First-principles data

* Ca4SbS2Cl (I4/mmm): PET-OMAD-S (machine-learned potential) (remark: without LO-TO splitting) maximum zone-center phonon frequency (no LO-TO splitting) 257 1/cm
* MnMgGe (I4mm, #107): PBEsol magnetic moment per atom 0.31 μB/atom
* Na<sub>2</sub>MnS<sub>2</sub> (Ibam, #72): PBEsol (remark: not the ground state) transverse sound velocity v<sub>t</sub> of the polycrystalline aggregate 2.302 km s⁻¹, Debye temperature Θ<sub>D</sub> from the average sound velocity 276.6 K
* Sn<sub>2</sub>Si<sub>11</sub>C (Imm2, #44): PET-OMat-S (machine-learned potential) Hill shear modulus 46.58 GPa, VRH-averaged elastic modulus E 117.4 GPa, Poisson's ratio (Hill) 0.260, Vickers hardness (empirical model) 7.034 GPa, polycrystalline P-wave velocity 6.673 km s⁻¹, transverse sound velocity v<sub>t</sub> of the polycrystalline aggregate 3.801 km s⁻¹
* GaBPAs (R3m), +2.4% biaxial strain in the (0001) plane: PBEsol lowest q = 0 optical phonon frequency ν<sub>opt</sub> (minus sign if imaginary) 97.43 1/cm
* InAlSb2 (R3m), +2% biaxial strain in the (0001) plane, other dimensions held: rev-vdW-DF2 (remark: without LO-TO splitting) maximum zone-center phonon frequency (no LO-TO splitting) 288 1/cm
* HfTaV<sub>2</sub>O<sub>6</sub> (R3, #146), at 5 GPa: HSE06 calculated energy band gap 0.00 eV
* Cd7BeS6Se2 (P3m1): PBEsol orientationally averaged effective hole mass (harmonic average) 0.385 m0
* CuBi<sub>3</sub>O<sub>6</sub> (P2/m, #10): r2SCAN formation energy per atom -1.12 eV/atom
* Ga<sub>3</sub>Al<sub>4</sub>P<sub>6</sub>N (R3m, #160): AK13 CBM effective mass 0.29 m0
* Cd<sub>2</sub>STe (R3m, #160), R3m order with 12% unlike pairs: BEEF-vdW average volume per atom 31.7 Å³ per atom
* Na<sub>2</sub>InScSe<sub>4</sub> (I-4, #82): r2SCAN average volume per atom 30.3 Å³ per atom
* Ga<sub>6</sub>P<sub>4</sub>SbAs (C222, #21): GW (G₀W₀@r2SCAN) calculated energy band gap 1.63 eV
* HfNi<sub>3</sub> (Pmmn, #59): SevenNet-l3i5 (machine-learned potential) Hill shear modulus 48.75 GPa, VRH-averaged elastic modulus E 134.7 GPa, Poisson's ratio (Hill) 0.381, polycrystalline P-wave velocity 4.727 km s⁻¹, transverse sound velocity v<sub>t</sub> of the polycrystalline aggregate 2.072 km s⁻¹, Debye temperature Θ<sub>D</sub> from the average sound velocity 296.5 K
* HfMnSb (P4/nmm, #129): PBEsol average volume per atom 18.1 Å³ per atom
* Ni5Al3 (P3m1), spins ferromagnetic: optPBE-vdW calculated energy band gap 0.00 eV
* CoRh<sub>2</sub>Se<sub>4</sub> (C2/m, #12): r2SCAN magnetic moment per atom 0.26 μB/atom
* Ag<sub>6</sub>InGe (Fmmm, #69): r2SCAN formation energy per atom 0.06 eV/atom
* Mg3S2Te (P-3m1), -3% uniaxial strain along [11-20]: r2SCAN calculated minimum direct energy gap 1.408 eV
* NbCo<sub>3</sub>Si<sub>5</sub> (I-4m2, #119): r2SCAN volumetric mass density 5.649 g/cc, mean nearest-neighbor separation 2.344 Å, cell parameter a 3.837 Å, c-axis lattice parameter 16.38 Å, mean Nb-site bond distance (CN = 4) 2.403 Å
* VPt<sub>3</sub> (Pmmn, #59): r2SCAN average volume per atom 14.6 Å³ per atom [experiment: VPt3 (Pm-3m): volume 14.59 Å³/atom (diffraction)]
* V2Sb (I4/mmm): PET-OMat-S (machine-learned potential) compression modulus 146 GPa
* SrTa2O6 (P4/mmm): PBEsol calculated minimum direct energy gap 2.678 eV [experiment: SrTa2O6 (orthorhombic, Pnma): band gap 4.4 eV]
* Co<sub>2</sub>AgCu<sub>2</sub> (I4mm, #107): r2SCAN average volume per atom 12.5 Å³ per atom